According to PET-MAD-S 1.6 (machine-learned potential), LiCaBN2 (I-4m2) (remark: without LO-TO splitting) has a highest Γ-point phonon frequency of 1649 cm-1.
At the PET-OMat-S+D3(BJ) (machine-learned potential) level, Hf3ZrCl8 (R3m, #160) shows a ΔH_f of -1.86 eV per atom.
According to GFN1-xTB (tight binding), c-BAs (+1% isotropic strain within the (110) plane) has an average volume per atom of 13.3 Å3/atom. When unstrained BAs (F-43m) is measured, the volume is 13.63 Å³/atom (diffraction).
At the r2SCAN-L level, Mo3SSe3Te2 (P3m1, #156) (remark: doubtful: it includes the strain energy of another functional's geometry) shows a ΔH_f of -0.38 eV per atom.
According to HSE06+BSE, theta-Al2O3 (+1% isotropic strain within the (001) plane) has an exciton binding energy (lowest direct state) of 0.531 eV, a first bright exciton energy E_X of 6.137 eV and an index of refraction at 589 nm (excitons included) of 1.768. Experiment gives unstrained Al2O3 (R-3c) an exciton binding of 0.13 eV (from a model of the critical points, by vacuum ultraviolet spectroscopy). Experiment gives unstrained Al2O3 (phase not stated) a refractive index of 1.7.
At the PET-OMat-S (machine-learned potential) level, K2Y2Se3S (Cm, #8) shows a VRH shear modulus G of 21.01 GPa, an E_VRH of 52.83 GPa, a largest normal-mode wavenumber at the simulation cell's Brillouin-zone center of 237.6 cm-1, a ΔE_mix vs. P-3m1 KYS2 and P-3m1 KYSe2 of 4.241 meV atom⁻¹, a VRH Poisson's ratio of 0.257 and an aggregate compressional wave velocity V_P of 4.142 km s⁻¹.
At the PBEsol level, α-CuGaO2 (-0.8% axial strain in the [0001] direction) shows a static ε_r of 10.3.
According to PET-OMAD-S (machine-learned potential), SrMgCu2Cd2 (P-3m1, #164) has an average volume per atom of 21.4 Å3/atom.
According to N12-SX, Ba5RaAs3I3 (Cm) (remark: doubtful: it includes the strain energy of another functional's geometry) has a ΔE_mix vs. R-3m Ra2AsI and R-3m Ba2AsI of 1.679 meV atom⁻¹.
According to HSE06, Hg2GeTe4 (I-42m, #121) has a lowest Γ-point phonon frequency excluding acoustic modes (imaginary reported as negative) of 34.44 cm-1.
According to r2SCAN, Cd4SSeTe2 (P3m1, #156) has a hole eff. mass (directional harmonic avg.) of 0.254 m0.
At the rVV10 level, SiGe3S8 (P1) shows a ΔH_f of -0.50 eV per atom.
At the vdW-DF-C09 level, TiSe2Br2 (C2/m, #12) shows a theoretical energy gap of 0.59 eV.
At the GFN1-xTB (tight binding) level, Cu2CdI4 (P-42m, #111) shows a lowest Γ-point phonon frequency excluding acoustic modes (imaginary reported as negative) of 45.53 cm-1.
At the r2SCAN level, Ca2AgInS4 (Cm) shows a hole eff. mass (directional harmonic avg.) of 0.749 m0.
At the HISS+SOC level, Cu2CdSiS2Te2 (Fmm2) shows a hole eff. mass (directional harmonic avg.) of 0.429 m0.
At the PBEsol level, AlNiF6 (R-3, #148) shows a ΔH_f of -2.48 eV per atom.
At the DSH level, RbScGeCl6 (P312, #149) (-1.5% isotropic strain within the (10-10) plane) shows a theoretical energy gap of 6.29 eV.
At the PBEsol level, LiBa4CuC2O10 (I-42m) shows a lowest Γ-point phonon frequency excluding acoustic modes (imaginary reported as negative) of 56.85 cm-1.
According to r2SCAN, BaPtZnGa2 (I-4m2, #119) has an average volume per atom of 21.9 Å3/atom.
At the HSE06 level, K2CaCd2Te4 (C2/m, #12) shows a CBM effective mass of 0.23 m0.
According to r2SCAN, In2Al3P5 (I-4m2, #119) (2 GPa) (remark: without LO-TO splitting) has a highest Γ-point phonon frequency of 462 cm-1.
At the r2SCAN level, ZrTi3O2S2 (P3m1, #156) shows a N(E) within ~0.2 eV of E_F of 0.658 states/eV per atom.
At the PBEsol level, Cd2Zn4S3Se3 (P3m1) (+1% biaxial strain in the (10-10) plane, other dimensions held) shows a theoretical energy gap of 0.57 eV.
According to TM, MoB3 (R-3m) has a ΔH_f of -0.34 eV per atom.
According to r2SCAN, RbCdSbBr5Cl (P1, #1) has a ΔH_f of -1.26 eV per atom.
At the r2SCAN level, RbBa2AgBr6 (R3) (remark: without LO-TO splitting) shows a highest Γ-point phonon frequency of 134 cm-1.
According to HSE06, TiCu2Ga (P4/mmm) (remark: doubtful: it relaxed to a cell whose proportions differ from the given one's by over 8%) has an elastic constant C13 of 94.67 GPa, an elastic constant C33 of 148.3 GPa, an elastic constant C44 of 62.85 GPa, a VRH Poisson's ratio of 0.335, an aggregate compressional wave velocity V_P of 5.016 km s⁻¹ and a shear sound speed (polycrystalline) of 2.499 km s⁻¹.
According to HSE03, LaIrGa5 (P4/mmm) (on the lattice of LaCoGa5) has a lowest Γ-point phonon frequency excluding acoustic modes (imaginary reported as negative) of 80.32 cm-1.
At the LDA level, RbMgH2F (P4/mmm, #123) (+0.75% axial strain in the [110] direction) shows a theoretical minimum direct energy gap of 1.904 eV.
According to LDA, ZnO (F-43m) (remark: without LO-TO splitting) has a highest Γ-point phonon frequency of 403 cm-1. Experimentally, ZnO (P63mc) has a highest zone-centre phonon of 552 cm⁻¹ (the silent B1 mode, at 10 K, by inelastic neutron scattering, on a single crystal).
According to PET-OMat-S (machine-learned potential), inverse perovskite Sc3InN has an average volume per atom of 17.9 Å3/atom. Experiment gives Sc3InN (Pm-3m) a volume of 17.60 Å³/atom (diffraction).